DFT results

## MgCdHg2Te4 in No. 121
DFT-PBEsol results
shear modulus (Hill average): 13.23 GPa
Young's modulus (Hill average): 35.76 GPa
elastic constant C11: 50.94 GPa
elastic constant C12: 35.32 GPa
elastic constant C13: 34.71 GPa

## MoW3Se7Te in P3m1
GFN1-xTB (tight binding) results
shear modulus (Hill average): 43.02 GPa
Young's modulus (Hill average): 103.3 GPa
elastic constant C11: 176.5 GPa
elastic constant C12: 15.62 GPa
elastic constant C13: 15.02 GPa

## Sc2AgMg in Cmcm
PET-OMat-S (machine-learned potential) results
shear modulus (Hill average): 23.29 GPa
Young's modulus (Hill average): 61.84 GPa
Poisson's ratio (Hill average): 0.328
longitudinal speed of sound in a polycrystal: 4.600 km/s
transverse speed of sound in a polycrystal: 2.330 km/s
elastic Debye temperature: 279.7 K

## Ti2Co4AlIr in No. 123
MACE-MPA-0 (machine-learned potential) results
shear modulus (Hill average): 91.98 GPa
Young's modulus (Hill average): 241.0 GPa
elastic constant C11: 303.1 GPa
elastic constant C12: 126.3 GPa
elastic constant C13: 190.4 GPa
elastic constant C33: 291.9 GPa

## B3Al4As6Bi in No. 44
PET-OMAD-S (machine-learned potential) results
shear modulus (Hill average): 41.38 GPa
Young's modulus (Hill average): 106.1 GPa
Poisson's ratio (Hill average): 0.283
longitudinal speed of sound in a polycrystal: 5.317 km/s
transverse speed of sound in a polycrystal: 2.927 km/s
elastic Debye temperature: 360.1 K

## BaGaSiF in No. 129
PET-MAD-S 1.6 (machine-learned potential) results
shear modulus (Hill average): 22.88 GPa
Young's modulus (Hill average): 59.85 GPa
elastic constant C11: 84.84 GPa
elastic constant C12: 45.22 GPa
elastic constant C13: 39.86 GPa
elastic constant C33: 58.53 GPa

## Pt3Rh3Al2 in Pmmm
PET-OMat-S (machine-learned potential) results
shear modulus (Hill average): 78.96 GPa
Young's modulus (Hill average): 211.1 GPa
Poisson's ratio (Hill average): 0.337
longitudinal speed of sound in a polycrystal: 4.860 km/s
transverse speed of sound in a polycrystal: 2.412 km/s
elastic Debye temperature: 330.5 K

## Ir7Sn in No. 225
DFT-r2SCAN results
shear modulus (Hill average): 179.9 GPa
Young's modulus (Hill average): 456.7 GPa
elastic constant C11: 523.1 GPa
elastic constant C12: 233.4 GPa
Poisson's ratio (Hill average): 0.269
longitudinal speed of sound in a polycrystal: 5.263 km/s

## TaNi2Al5 in I4/mmm
MACE-MPA-0 (machine-learned potential) results
shear modulus (Hill average): 82.71 GPa
Young's modulus (Hill average): 209.6 GPa
elastic constant C11: 234.8 GPa
elastic constant C12: 89.70 GPa
elastic constant C13: 113.6 GPa
elastic constant C33: 250.2 GPa

## Ir3CuAl4 in No. 139, ordering with I4/mmm symmetry, 50% of pairs unlike
SevenNet-l3i5 (machine-learned potential) results
shear modulus (Hill average): 30.39 GPa
Young's modulus (Hill average): 86.87 GPa
highest zone-centre vibration of the computed cell: 380.5 cm⁻¹
energy relative to the P4/mmm order: 6.175 meV/atom
Poisson's ratio (Hill average): 0.429
longitudinal speed of sound in a polycrystal: 4.661 km/s

## Eu2CuAu3Si4 in C222
PET-OMat-S (machine-learned potential) results
shear modulus (Hill average): 45.41 GPa
Young's modulus (Hill average): 117.6 GPa
Poisson's ratio (Hill average): 0.295
longitudinal speed of sound in a polycrystal: 4.069 km/s
transverse speed of sound in a polycrystal: 2.195 km/s
elastic Debye temperature: 274.0 K

## V2PdSi2 in P4/mbm
SevenNet-l3i5 (machine-learned potential) results
shear modulus (Hill average): 70.74 GPa
Young's modulus (Hill average): 188.2 GPa
elastic constant C11: 306.3 GPa
elastic constant C12: 162.0 GPa
elastic constant C13: 161.3 GPa
elastic constant C33: 177.6 GPa

## Ge3Sn2S2Te3 in No. 160
PET-OMat-S (machine-learned potential) results
shear modulus (Hill average): 15.66 GPa
Young's modulus (Hill average): 40.20 GPa
elastic constant C11: 67.05 GPa
elastic constant C12: 22.59 GPa
elastic constant C13: 22.03 GPa
elastic constant C33: 31.62 GPa

## ZnInAsS in No. 160
DFT-PBEsol results
shear modulus (Hill average): 26.84 GPa
Young's modulus (Hill average): 70.19 GPa
elastic constant C11: 100.3 GPa
elastic constant C12: 42.11 GPa
elastic constant C13: 36.80 GPa
elastic constant C33: 115.8 GPa

## NbRu8 in I4/mmm
PET-MAD-S 1.6 (machine-learned potential) results
shear modulus (Hill average): 109.5 GPa
Young's modulus (Hill average): 286.2 GPa
elastic constant C11: 424.0 GPa
elastic constant C12: 120.3 GPa
elastic constant C13: 201.2 GPa
elastic constant C33: 335.0 GPa

## Na3BiSe4 in No. 65
PET-OMAD-S (machine-learned potential) results
shear modulus (Hill average): 14.48 GPa
Young's modulus (Hill average): 37.32 GPa
Poisson's ratio (Hill average): 0.289
longitudinal speed of sound in a polycrystal: 3.152 km/s
transverse speed of sound in a polycrystal: 1.718 km/s
elastic Debye temperature: 194.8 K

## NbC in No. 71, fixed NbB cell
PET-OMat-S (machine-learned potential) results
shear modulus (Hill average): 155.0 GPa
Young's modulus (Hill average): 388.5 GPa
Poisson's ratio (Hill average): 0.253
longitudinal speed of sound in a polycrystal: 7.896 km/s
transverse speed of sound in a polycrystal: 4.539 km/s
elastic Debye temperature: 663.4 K
measured: unstrained NbC (B1, Fm-3m): shear modulus 188 GPa (300 K); unstrained NbC (Fm-3m): Young's modulus 455 GPa (nanoindentation); unstrained NbC (NaCl type, Fm-3m): Debye temperature 761 K (calorimetric); unstrained NbC (fcc, Fm-3m): Poisson's ratio 0.21

## WMn4Al in F-43m
HSE03 results
remark: doubtful
shear modulus (Hill average): 61.26 GPa
Young's modulus (Hill average): 150.4 GPa
elastic constant C11: 165.9 GPa
elastic constant C12: 54.84 GPa
elastic constant C44: 65.42 GPa
largest spin moment on one atom: 3.966 μB

## NaCrS2 in P-3m1
DFT-r2SCAN results
shear modulus (Hill average): 42.09 GPa
Young's modulus (Hill average): 104.0 GPa
elastic constant C11: 141.9 GPa
elastic constant C12: 40.93 GPa
elastic constant C13: 28.84 GPa
elastic constant C33: 114.4 GPa

## CaY2ZrO6 in No. 146
SevenNet-0+D3(BJ) (machine-learned potential) results
shear modulus (Hill average): 54.91 GPa
Young's modulus (Hill average): 144.3 GPa
elastic constant C11: 234.4 GPa
elastic constant C12: 124.0 GPa
elastic constant C13: 84.61 GPa
elastic constant C33: 151.9 GPa

## LiScTaCoCu2Al3 in No. 6
PET-OMat-S (machine-learned potential) results
shear modulus (Hill average): 43.14 GPa
Young's modulus (Hill average): 113.4 GPa
Poisson's ratio (Hill average): 0.314
longitudinal speed of sound in a polycrystal: 5.132 km/s
transverse speed of sound in a polycrystal: 2.670 km/s
elastic Debye temperature: 358.8 K

## AgCrTe2 in No. 166
PET-OMat-S (machine-learned potential) results
shear modulus (Hill average): 12.10 GPa
Young's modulus (Hill average): 33.28 GPa
elastic constant C11: 56.74 GPa
elastic constant C12: 22.80 GPa
elastic constant C13: 33.10 GPa
elastic constant C33: 151.1 GPa

## Se2S in C2
PET-MAD-S 1.6+D3(BJ) (machine-learned potential) results
shear modulus (Hill average): 7.10 GPa
Young's modulus (Hill average): 17.73 GPa
Poisson's ratio (Hill average): 0.248

## MgCoNi3O8 in R-3m
CHGNet 0.3.0 (machine-learned potential) results
shear modulus (Hill average): 38.33 GPa
Young's modulus (Hill average): 98.33 GPa
elastic constant C11: 183.3 GPa
elastic constant C12: 68.04 GPa
elastic constant C13: 37.38 GPa
elastic constant C33: 85.87 GPa